PBEsol predicts that Y₂CuZnAs₂O₂ [P-4m2] (ε_biax = +0.8% in the (110) plane) has a theoretical band gap of 0.0 eV.

PBEsol gives Ga₂Se₃ (digallium triselenide) [Pbcn] a volume of 21 Å³/atom. As measured, Ga2Se3 (Cc) has a volume of 24.56 Å³/atom (diffraction).

HSE06 gives PbO2 [I4/m] (-1.5% uniaxial strain along [110]) (remark: without LO-TO splitting) a top optical phonon of 659 cm-1. Measurements on unstrained PbO2 (P42/mnm) find a highest zone-centre phonon of 653 cm⁻¹ (Raman).

r2SCAN gives FrLiHgTeSe [C222₁] a volume of 33 Å³/atom.

r2SCAN gives ScMnFeCo3 [R3m] a net moment of 1.8 μB/atom.

PBEsol gives AlCoIrNi [Pmmm] a density of 11.66 g/cm³, a mean distance to the nearest neighbour of 2.559 Å, a lattice constant a of 3.583 Å, a lattice constant b of 3.654 Å, a lattice constant c of 3.663 Å and a mean distance from the Ir site to its 12 nearest neighbours of 2.569 Å.

HSE06 gives ZrHf₂C₂ [Immm] a volume of 15 Å³/atom.

PBEsol predicts that calcite (calcium carbonate) has a theoretical band gap of 5.0 eV.

PET-MAD-S 1.6 (machine-learned potential) predicts that Pb2Sn2HgTe5 [Cm] has a shear modulus (Hill average) of 16.02 GPa, a Young's modulus (Hill average) of 40.64 GPa, a Poisson's ratio (Hill average) of 0.269, a longitudinal speed of sound in a polycrystal of 2.640 km/s, a transverse speed of sound in a polycrystal of 1.485 km/s and an elastic Debye temperature of 151.7 K.

SOGGA gives Hf3NbCN3 [Pm-3m] (remark: without LO-TO splitting) a top optical phonon of 611 cm-1.

LDA gives BaMgTe₂ [Cm] a theoretical band gap of 1.4 eV.

HSE06 predicts that V6Zn2C [I4/mmm] has a density of states within about 0.2 eV of the Fermi level of 0.235 states/eV per atom.

PBEsol predicts that SrZnCdF6 [P312] (+2% biaxial strain in the (0001) plane, other dimensions held) (remark: without LO-TO splitting) has a top optical phonon of 397 cm-1.

r2SCAN+D3(BJ)-ATM gives TlCdInI₂Br₄ [C2] a volume of 36 Å³/atom.

PET-OMat-S (machine-learned potential) predicts that Mg2SeTe [I-42d] has a mean lattice thermal conductivity at 300 K of 8.847 W/(m K), a lattice thermal conductivity across the c axis at 300 K of 9.005 W/(m K), a lattice thermal conductivity along the c axis at 300 K of 8.532 W/(m K) and a mean lattice thermal conductivity at 300 K with a single isotope of each element of 9.159 W/(m K).

LDA gives HfZrTiTe₃S₃ [P1] a density of states within about 0.4 eV of the Fermi level of 0.338 states/eV per atom.

LDA gives ordered Sn₀.₆Ge₀.₄Se₂ [P-3m1] an energy of formation of -0.3 eV/atom.

PET-OMat-S (machine-learned potential) predicts that Na3SrCa2AsSb2 [Amm2] has a shear modulus (Hill average) of 22.83 GPa, a Young's modulus (Hill average) of 55.45 GPa, a highest zone-centre vibration of the computed cell of 213.7 cm⁻¹, an energy of mixing from Na3Sr3AsSb2 and Na3Ca3AsSb2 in the P-62m structure of 1.582 meV/atom, a Poisson's ratio (Hill average) of 0.214 and a longitudinal speed of sound in a polycrystal of 4.205 km/s.

HISS predicts that Pb4SSe2Te [R3m] has a theoretical band gap of 1.0 eV.

HSE06 gives ScCoNiB2 [I-4m2] an elastic constant C33 of 348.2 GPa, an elastic constant C44 of 168.6 GPa, a Poisson's ratio (Hill average) of 0.206, a longitudinal speed of sound in a polycrystal of 8.390 km/s, a transverse speed of sound in a polycrystal of 5.108 km/s and an elastic Debye temperature of 780.5 K.

PBEsol gives Hg3ZnSTe3 [R3m] (remark: without LO-TO splitting) a top optical phonon of 270 cm-1.

PBEsol predicts that Ca4Si2Se7S [Pm] has a volume of 25 Å³/atom.

r2SCAN gives Lu2BiAsO8 [C2] a volume of 12 Å³/atom.

r2SCAN predicts that In4GaAl3P8 [P-4m2] has an energy of formation of -0.5 eV/atom.